DFT results

[DFT (r2SCAN)] Ti2C (space group P-3m1), dilute O solute: C-site substitutional solution enthalpy of O = -6.10 eV, E_sol(O_C) at the solubility limit = 0.10 eV, volume change per O atom substituting for C = -3.3 Å3
[hybrid DFT (HSE06)] MgZnNiO3 (space group P3m1) (remark: without LO-TO splitting): ω_max(Γ) = 598 cm-1
[learned potential, on a structure that it relaxed and DFT didn't] tetragonal Ni5Zn3B2 (110) surface (space group P4/mbm, tetragonal), slab: large: E_ads(H) from an ML potential on its own relaxed geometry without DFT relaxation = -0.54 eV, CO adsorption energy from a machine learning potential (structure relaxed with that potential, not DFT) = -1.36 eV, MLIP adsorption energy of H relative to that of CO (MLIP-relaxed structure, no DFT relaxation) = 0.82 eV
[hybrid DFT (HSE06)] triclinic Zn4GaAl5Se12 (space group P1, triclinic): calculated minimum direct band gap = 3.38 eV, calculated Eg (with SOC) = 3.15 eV
[DFT (r2SCAN)] triclinic LiHgSi3B3O12 (space group P-1, triclinic): calculated bandgap = 3.95 eV
[DFT (r2SCAN)] CuTiSe2 (space group P21/m): magnetic moment = 0.25 Bohr magnetons per atom
[DFT (r2SCAN)] tetragonal CaLu2O4 (space group P4_122, tetragonal): V/N = 14.6 Å3/atom; vs lab value: CaLu2O4 (Pnma): volume 13.29 Å³/atom (diffraction)
[DFT (r2SCAN)] orthorhombic Zn(SH)2 (010) surface (space group Fdd2, orthorhombic): IP = 6.83 eV